Q: What does LDA give for cubic NbW3C4 (Pm-3m, No. 221)?
A: The volume is 10.3 Å³ per atom.

Task: estimate the GGA-PBEsol result for 2H-CuInO2 (P6_3/mmc, No. 194).
Answer: volume 13.6 Å³ per atom
Experimentally, CuInO2 (R-3m) has a volume of 13.60 Å³/atom (diffraction).

Q: What does MACE-MPA-0+D3(BJ) (machine-learned potential) give for monoclinic CsH2PO4 (P2_1/m, No. 11)?
A: The volume is 14.7 Å³ per atom.
Experimentally, it has a volume of 14.67 Å³/atom (diffraction).

Q: What does Stillinger-Weber (force field) give for Hg4Zn2Se3Te3 (Pm)?
A: The volume is 28.9 Å³ per atom.

Task: estimate the GGA-PBE result for monoclinic CoNi2B3 (C2/m, No. 12).
Answer: volume 8.0 Å³ per atom

Task: estimate the r²SCAN result for triclinic InGa3P3Sb (P1, No. 1).
Answer: volume 23.5 Å³ per atom

Q: What does SevenNet-l3i5 (machine-learned potential) give for BaPbTi2O6 (Imm2)?
A: The volume is 13.3 Å³ per atom.

Q: What does GGA-PBE give for monoclinic Pt3Ni3Ge2Si (Pm, No. 6)?
A: The volume is 13.9 Å³ per atom.

Q: What does GGA-PBE give for VC (Immm)?
A: The volume is 9.0 Å³ per atom.
In the lab, VC (Fm-3m) shows a volume of 9.14 Å³/atom (diffraction).

Q: What does r²SCAN give for Be9Mg2Ga (P-62m)?
A: The volume is 11.2 Å³ per atom.

Task: estimate the SevenNet-l3i5 (machine-learned potential) result for monoclinic Li3Zn2SbO6 (C2/m, No. 12).
Answer: volume 10.1 Å³ per atom

Task: estimate the MACE-MPA-0 (machine-learned potential) result for YSc2AlN4 (P1).
Answer: volume 12.0 Å³ per atom

Task: estimate the LDA result for Mg4SiGe (P4/mmm).
Answer: volume 21.0 Å³ per atom

Q: What does GGA-PBEsol give for tetragonal PrAu2Al2 (P4/nmm, No. 129)?
A: The volume is 19.8 Å³ per atom.

Task: estimate the EAM (force field) result for orthorhombic W3Mo (Cmmm, No. 65).
Answer: volume 15.8 Å³ per atom

Task: estimate the PET-OMAD-S (machine-learned potential) result for Pb5S4Se (Immm).
Answer: volume 26.3 Å³ per atom